dialuminum triselenide in No. 9
functional: DFT (PBE)
volume per atom: 26 Å³ per atom
expt.: volume 24.63 Å³/atom (diffraction)

CsDyS2 in No. 194
functional: r2SCAN+rVV10
volume per atom: 28 Å³ per atom

BeZrN2 in No. 156
functional: DFT (PBE)
volume per atom: 11 Å³ per atom

Fe2O(PO4) in No. 109
functional: HSE06 hybrid DFT
volume per atom: 11 Å³ per atom
expt.: Fe2O(PO4) (I41/amd): volume 11.13 Å³/atom (17 K, diffraction)

Rb2PdS3 in No. 11
functional: optB86b-vdW
volume per atom: 28 Å³ per atom

Ru3ZnSi2 in No. 123
functional: r2SCAN meta-GGA
volume per atom: 13 Å³ per atom

LiMnTaO4 in No. 74
functional: r2SCAN+U
volume per atom: 12 Å³ per atom

K2MgSiS4 in No. 121
functional: HSEsol
volume per atom: 23 Å³ per atom

TlAuSe3 in No. 15
functional: vdW-DF3-opt2
volume per atom: 27 Å³ per atom

MgTiV2N4 in No. 58
functional: r2SCAN meta-GGA
volume per atom: 9 Å³ per atom

NaClF4 in C2/m
functional: r2SCAN meta-GGA
volume per atom: 14 Å³ per atom

zinc-blende InP in F-43m
functional: r2SCAN+rVV10
volume per atom: 25 Å³ per atom
expt.: volume 25.03 Å³/atom (diffraction)

Cs3AgTeSe in No. 161
functional: r2SCAN meta-GGA
volume per atom: 49 Å³ per atom

RbPtBi in No. 11, without spin polarization
functional: r2SCAN meta-GGA
volume per atom: 34 Å³ per atom

plumbous fluoride in No. 129
functional: DFT (PBE)
volume per atom: 16 Å³ per atom
expt.: PbF2 (Fm-3m): volume 17.38 Å³/atom (diffraction)

CeLuPaO6 in No. 63
functional: r2SCAN+U
volume per atom: 13 Å³ per atom